{"compound": "Nd2MgGeO6", "space_group": "P2_1/c", "method": "hybrid DFT (HSE06)", "static ε_r": 17.4}
{"compound": "La4Zn3O9", "space_group": "Pnma", "method": "r2SCAN+U", "cell volume per atom [Å^3/atom]": 13.9}
{"compound": "Ti16NbRu15", "space_group": "Fm-3m", "system": "(311) facet", "method": "DFT (r2SCAN)", "surface energy σ [J m-2]": 2.98}
{"compound": "CaAgSCl", "space_group": "Pnma", "method": "hybrid DFT (HSE06)", "calculated band gap [eV]": 2.87}
{"compound": "Sr2Ga2O5", "space_group": "P2_1/c", "method": "DFT (r2SCAN)", "hole self-trapping energy [eV]": 0.90, "hole polaron level depth (ε_pol − E_VBM) [eV]": 2.32}
{"compound": "NaAlHfO4", "space_group": "Pnma", "method": "hybrid DFT (HSE06)", "cell volume per atom [Å^3/atom]": 11.9}
{"compound": "LaLuB2O6", "space_group": "P-1", "method": "hybrid DFT (HSE06)", "calculated direct band gap [eV]": 6.61}
{"compound": "La2SnSb2Te3", "space_group": "P4/nmm", "method": "DFT (PBEsol)", "cell volume per atom [Å^3/atom]": 30.2}
{"compound": "CsAgHfTe3", "space_group": "Cmcm", "method": "r2SCAN+rVV10", "formation energy per atom [eV per atom]": -0.89}
{"compound": "MgZr", "space_group": "Pbcm", "method": "DFT (r2SCAN)", "cell volume per atom [Å^3/atom]": 23.1}
{"compound": "Mg5Mo6O15", "space_group": "I-4m2", "system": "(112) facet", "method": "DFT (r2SCAN)", "surface energy σ [J m-2]": 0.95}
{"compound": "Cu3Ta4O12", "space_group": "R3c", "method": "DFT (r2SCAN)", "density ρ [g cm⁻³]": 8.45, "signed distance to the hull of all other phases (positive above) [meV atom⁻¹]": 72, "cohesion energy [eV per atom]": 6.45, "DOS at the Fermi level [per eV per atom]": 0.27}
{"compound": "vanadium(II) oxide", "space_group": "Pmmn", "method": "hybrid DFT (HSE06)", "formation energy per atom [eV per atom]": -2.48, "expt.": "VO (face-centred cubic, Fm-3m): formation enthalpy -431.8 kJ/mol (298 K)"}
{"compound": "ordered Hf0.5Zr0.5O2", "space_group": "P-1", "system": "(1-11) facet", "method": "DFT (r2SCAN)", "cation-site NH3 adsorption energy [eV]": -1.19}
{"compound": "Fe2Ga5N7", "space_group": "Imm2", "method": "DFT (r2SCAN)", "density ρ [g cm⁻³]": 5.80, "signed distance to the hull of all other phases (positive above) [meV atom⁻¹]": 63, "cohesion energy [eV per atom]": 4.52}
{"compound": "Ba7Ge2S6", "space_group": "Imm2", "method": "DFT (r2SCAN)", "formation energy per atom [eV per atom]": -1.99}
{"compound": "Hf3Zn5", "space_group": "R-3m", "method": "DFT (r2SCAN)", "formation energy per atom [eV per atom]": -0.25}
{"compound": "La3MgGa3Ge2O14", "space_group": "P321", "method": "DFT (r2SCAN)", "density ρ [g cm⁻³]": 5.56, "signed distance to the hull of all other phases (positive above) [meV atom⁻¹]": 36, "cohesion energy [eV per atom]": 5.70}
{"compound": "NiFeHfTi2Mo17S39", "space_group": "P1", "system": "(001) facet", "method": "RPBE", "remark": "relaxed again to a volume 13% larger than its try's", "DFT (RPBE) adsorption energy for H* [eV]": -0.18, "RPBE E_ad(OH) [eV]": 0.00, "RPBE adsorption energy difference ΔE_H − ΔE_OH [eV]": -0.18}
{"compound": "Ti9N10", "space_group": "P-4", "method": "DFT (r2SCAN)", "net magnetic moment μ [μB per atom]": 0.00}
{"compound": "CaLaGe3", "space_group": "Fmmm", "system": "(111) surface", "method": "DFT (r2SCAN)", "surface energy σ [J m-2]": 0.58}
{"compound": "Mn3TiN4", "space_group": "Pm-3m", "method": "DFT (r2SCAN)", "largest site-resolved magnetic moment [μB]": 3.36, "spontaneous magnetization [T]": 0.55, "magnitude of the spin polarization at the Fermi level [%]": 1, "FM stabilisation energy against the most favourable competing order [meV per magnetic atom]": -63}
{"compound": "B2 FeCo", "space_group": "Pm-3m", "method": "r2SCAN, from the Fermi surface", "⟨ħω_p⟩ [eV]": 7.20}
{"compound": "indium orthovanadate-V", "method": "r2SCAN+rVV10", "cell volume per atom [Å^3/atom]": 10.9, "expt.": "InVO4 (Cmcm): volume 13.53 Å³/atom (diffraction)"}